Computed values

Cu2SiSe2S in Cc was studied in hybrid DFT (HSE06), where its volume per atom equals 20.0 Å3/atom. VHfB4 in P6/mmm was studied in DFT (r2SCAN), where its volume per atom equals 8.8 Å3/atom. KFr2SbCl6 in Fm-3m was studied in HSEsol, where its volume per atom equals 34.8 Å3/atom. HgCeNa2O4 in P2/c (no spin) was studied in DFT (r2SCAN), where its volume per atom equals 14.7 Å3/atom. CdCu5BaP2 in P4/mmm was studied in DFT (r2SCAN), where its volume per atom equals 16.9 Å3/atom. Fe7(AsO4)6 in P-1 was studied in r2SCAN+U, where its volume per atom equals 12.3 Å3/atom. Experimentally, it has a volume of 12.10 Å³/atom (293 K, diffraction). Within hybrid DFT (HSE06), Ta2Sr4O9 in P-3m1 is found to have a volume per atom of 15.3 Å3/atom. CsCoF4 in P4/mmm was studied in DFT (r2SCAN), where its volume per atom equals 16.4 Å3/atom. As measured, CsCoF4 (I-4c2) has a volume of 16.69 Å³/atom (diffraction). VLaKO4 in P4/nmm was studied in r2SCAN+rVV10, where its volume per atom equals 13.7 Å3/atom. Y2GaGe2 in Immm was studied in DFT (r2SCAN), where its volume per atom equals 21.5 Å3/atom. Within DFT (r2SCAN), Er3Ni2Ga2Si2 in Amm2 is found to have a volume per atom of 17.4 Å3/atom. Within DFT-PBE, Pt5Pd5Ni2Si6 in Amm2 is found to have a volume per atom of 14.1 Å3/atom.